With PET-MAD-S 1.6 (machine-learned potential), we obtain for Ca2Ir3Si (R-3m) an elastic constant C44 of 57.98 GPa, a Poisson's ratio (Hill average) of 0.292, a longitudinal speed of sound in a polycrystal of 4.820 km/s, a transverse speed of sound in a polycrystal of 2.612 km/s and an elastic Debye temperature of 336.2 K.
Calculations on GeO2 (Ima2) with DFT-PBEsol (remark: without LO-TO splitting) yield a top optical phonon of 960 cm⁻¹. When GeO2 (rutile, P42/mnm) is measured, the highest zone-centre phonon is 870 cm⁻¹ (single crystal, nonpolarized backscattering Raman).